| compound | space group | case | method | result | lab value |
|---|---|---|---|---|---|
| Ta₂O₅ (tantalum(V) oxide) | Cmmm | W at the Ta position, 12.5% W | GGA-PBEsol | lattice parameter a 3.841 Å; b-axis length 12.97 Å; lattice constant c 3.856 Å; average of the 6 shortest interatomic distances from the doping site 1.950 Å; relative variation of the volume per atom -0.575 % | - |
| h-tungstic oxide | P6/mmm | - | GGA-PBE | lattice parameter a 7.442 Å; lattice constant c 3.826 Å; volumetric mass density 6.293 g/cm³; mean nearest-neighbor separation 1.914 Å; W–neighbour distance averaged over the 6 closest atoms 1.915 Å | a = 7.298, c = 3.899 Å (diffraction); WO3 (P21/c): density 7.16 g/cm³ (specific gravity) |